Calculated properties

r2SCAN+rVV10 predicts that ScInF6 in R-3 has a formation energy of -3.56 eV/atom.
r2SCAN gives Ba3GeO4 in No. 31 a formation energy of -2.46 eV/atom.
r2SCAN+rVV10 gives As3Pd4Se5 in No. 146 a formation energy of -0.37 eV/atom.
HSE06+D3 gives Sb2O3 in Pccn a formation energy of -1.30 eV/atom. Experiment gives it a formation enthalpy of -169.3 kcal/mol (orthorhombic).
r2SCAN gives Ca2O8Ru3 in No. 12 a formation energy of -1.84 eV/atom.
r2SCAN predicts that alpha-V2O5 in Pmmn has a formation energy of -2.47 eV/atom. In experiments on V2O5 (Pmmn), the formation enthalpy is -1551 kJ/mol, or -2.296 eV/atom (powder, 298 K, standard enthalpy quoted from the CRC Handbook).
HSE06 predicts that Pb2PtO4 in P42/mbc has a formation energy of -0.86 eV/atom.
r2SCAN+U gives B4Fe3NdO12 in No. 155 a formation energy of -2.49 eV/atom.
r2SCAN gives Ir3Sn5 in No. 14 a formation energy of -0.21 eV/atom.
r2SCAN predicts that Ba2Ga7Pd in No. 99 has a formation energy of -0.56 eV/atom.
HSE06 gives Pb4S5Sn in No. 139 a formation energy of -0.52 eV/atom.
r2SCAN+rVV10 gives CdGa4P4S in R3m a formation energy of -0.55 eV/atom.
r2SCAN predicts that NdBO3 in P-1 has a formation energy of -3.29 eV/atom.
r2SCAN+rVV10 predicts that Hf4PdC3 in P63/mmc has a formation energy of -0.98 eV/atom.
r2SCAN+rVV10 predicts that Rh4Sb2Sr in No. 136 has a formation energy of -0.55 eV/atom.
r2SCAN+rVV10 predicts that O9Sr4Ta2 in No. 165 has a formation energy of -3.28 eV/atom.